Simulation summary

Compound  Space group  System  Theory  Remark  Result  experiment
Cd2ZnTe3  P3m1, trigonal  under biaxial strain of +0.5% in the (0001) plane  SevenNet-0 (machine-learned potential)  -  lowest Γ-point phonon frequency excluding acoustic modes (imaginary reported as negative) 27.78 cm⁻¹  -
Cs3TlF4  R3m, rhombohedral  -  PET-MAD-S 1.6 (machine-learned potential)  -  V/N 26 Å3/atom  -
In2Ga5P3Bi4  R3m, rhombohedral  -  HISS  -  calculated energy band gap 0.0 eV  -
CuSnS3  R-3  -  rVV10  -  enthalpy of formation -0.3 eV/atom  -
MgZn4Se2Te3  R3m, rhombohedral  -  PET-MAD-S 1.6+D3(BJ) (machine-learned potential)  -  lowest Γ-point phonon frequency excluding acoustic modes (imaginary reported as negative) 29.80 cm⁻¹  -
GeSb2S4  R-3m, rhombohedral  -  r²SCAN+rVV10  without LO-TO splitting  highest optical phonon frequency at Γ 294 cm⁻¹  -
Ca4SnTe5  I4/mmm  -  TASK  -  directional harmonic mean hole mass ⟨1/m_h*⟩⁻¹ 0.114 mₑ  -
ordered AlSb0.625As0.375  R3, rhombohedral  -  PET-OMAD-S+D3(BJ) (machine-learned potential)  -  enthalpy of formation -0.1 eV/atom  -
CdI2-type SiS2  P-3m1  -0.5% uniaxial strain along [11-20]  rVV10  without LO-TO splitting  highest optical phonon frequency at Γ 544 cm⁻¹  unstrained SiS2 (bulk chain structure of edge-sharing tetrahedra, Ibam): highest zone-centre phonon = 630 cm⁻¹ (Raman)
InGaS2Se  Cmc2_1, orthorhombic  -  r²SCAN+rVV10  -  enthalpy of formation -0.8 eV/atom  -
Mo5RuPtAl  Pmm2, orthorhombic  -  DFT-PBEsol  without LO-TO splitting  highest optical phonon frequency at Γ 359 cm⁻¹  -
Sc2BiSe  R-3m, rhombohedral  -  DFT-PBEsol  -  lowest Γ-point phonon frequency excluding acoustic modes (imaginary reported as negative) 118.8 cm⁻¹  -